Calculated properties

Calculations on InGaS3 (R32) with GW (G0W0@PBE) yield a computed energy band gap of 0.73 eV. As measured, InGaS3 (P61) has a band gap of 2.73 eV (imaging spectroscopic ellipsometry).

With DFT (r2SCAN), we obtain for LaIrSi3 (I4mm) an a of 4.287 Å and a c lattice constant of 9.869 Å. As measured, it has a = 4.278, c = 9.83 Å (diffraction).

Calculations on ordered Al0.5Ga1.5NP (Pm) with DFT (LDA) (remark: doubtful: it includes the strain energy of another functional's geometry) yield a formation enthalpy of -0.50 eV atom⁻¹.

With DFT-PBEsol, we obtain for a (010)-oriented HfMoSi surface (Pnma) (d_slab = 5.2 Å) an average nearest-neighbor distance of 2.565 Å, a film thickness measured between the outermost atomic centers of 3.777 Å and a closest atom–atom distance of 2.478 Å.

With DFT-PBEsol, we obtain for SrCaTiRuO6 (Pmmm) a volume of 11.6 Å³ per atom.

With PBE0, we obtain for ordered CdS0.6Se0.4 (Cm) a computed widest gap in the density of states around EF of 2.363 eV and a computed E_gap (HOMO-LUMO) of 2.363 eV.

Calculations on ordered Hf0.5Zr0.5SiSe (Imma) with DFT-PBEsol yield a formation enthalpy of -1.13 eV atom⁻¹.

Calculations on ordered YAl0.5Ga0.5O3 (R-3) with DFT-PBEsol (remark: doubtful: the cell and its end members may not have kept one structure) yield an excess enthalpy over a mechanical mixture of R-3c YAlO3 and R-3c YGaO3 of 3.397 meV per atom.

Calculations on the (10-10) surface of ZnTe (P63mc) (8.7 Å film) with DFT-PBEsol yield an average nearest-neighbor distance of 2.527 Å, a film thickness measured between the outermost atomic centers of 7.958 Å and a closest atom–atom distance of 2.388 Å.

Calculations on a (11-20)-oriented LiRh surface (P-6m2) (d_slab = 5.3 Å) with DFT-PBEsol yield a workfunction of 3.76 eV.

Calculations on ordered Hf0.2Ti0.8N (C2/m) with DFT-PBE yield an electronic DOS in a window of about ±0.4 eV centered on the Fermi energy of 0.412 states/eV per atom.

With DFT-PBE, we obtain for Ca6MnN5 (P63/mcm) a computed widest gap in the density of states around EF of 0.922 eV and a computed E_gap (HOMO-LUMO) of 0.922 eV.

With PW91, we obtain for a (001)-oriented InTe surface (Fm-3m) (d_slab = 12.6 Å) (remark: doubtful: it includes the strain energy of another functional's geometry) a surface energy of 0.16 J m⁻².

With r²SCAN+rVV10+SOC, we obtain for neutral Ru(Pt) in Ru3Pt (Imm2) (36-atom supercell) an electronic DOS in a window of about ±0.4 eV centered on the Fermi energy of 1.015 states/eV per atom.

Calculations on ordered ScAl0.5In0.5Si2O7 (C2) with DFT-PBEsol yield a hole effective mass mh* harmonically averaged over directions of 2.665 mₑ, a Hill-averaged shear modulus GH of 57.09 GPa, a polycrystalline Young's modulus (Hill) of 153.5 GPa, a maximum zone-centre vibrational frequency of the computational cell of 1106 cm-1, an excess enthalpy over a mechanical mixture of C2 ScInSi2O7 and C2 ScAlSi2O7 of 13.14 meV per atom and a Poisson's ratio (Voigt–Reuss–Hill average) of 0.345.

Calculations on Sr3Ca4 (Cm) with DFT-PBEsol yield an a of 6.942 Å, a unit cell dimension b of 4.006 Å, a c lattice constant of 22.86 Å, a theoretical density of 2.221 g/cc, an average nearest-neighbor distance of 3.930 Å and a mean nearest-neighbour (NN) distance of calcium for a coordination number of 12 of 3.969 Å.

Calculations on the (10-10) surface of wurtzite AlN (P63mc) (5.4 Å film) with DFT-PBEsol (remark: doubtful: it includes the strain energy of another functional's geometry) yield a surface energy of 2.13 J m⁻².

With DFT (r2SCAN), we obtain for VIr3 (I4/mmm) an a of 3.818 Å and a c lattice constant of 7.602 Å.

Calculations on a (100)-oriented Si2CN4 surface (Aea2) (d_slab = 5.5 Å) with DFT-PBE yield a VBM depth below vacuum of 6.41 eV.

With PBEsol+D3(BJ), we obtain for a neutral Ag vacancy in rock-salt AgCl (Fm-3m) (32-atom cell, Ag-rich) a defect formation energy of 0.20 eV.

With non-SCC DFTB (tight binding), we obtain for SiO2 (I-4) (remark: doubtful) a volume of 14.9 Å³ per atom. Experiment gives SiO2 (P3221) a volume of 12.56 Å³/atom (diffraction).

With DFT-PBE, we obtain for In2Ga3AlP6 (C2) a theoretical density of 3.997 g/cc, an average nearest-neighbor distance of 2.419 Å, an a of 5.668 Å, a unit cell dimension b of 16.90 Å, a c lattice constant of 5.652 Å and a cell angle beta (conventional cell) of 90.01 °.

Calculations on MgSb2O6 (P42/mnm) with DFT (r2SCAN) yield a volume of 11.2 Å³ per atom. Experiment gives MgSb2O6 (P42/mnm) a volume of 10.97 Å³/atom (diffraction).

Calculations on the (111) surface of NiSi2 (Fm-3m) (18.7 Å film) with DFT-PBEsol yield a surface energy of 1.23 J m⁻².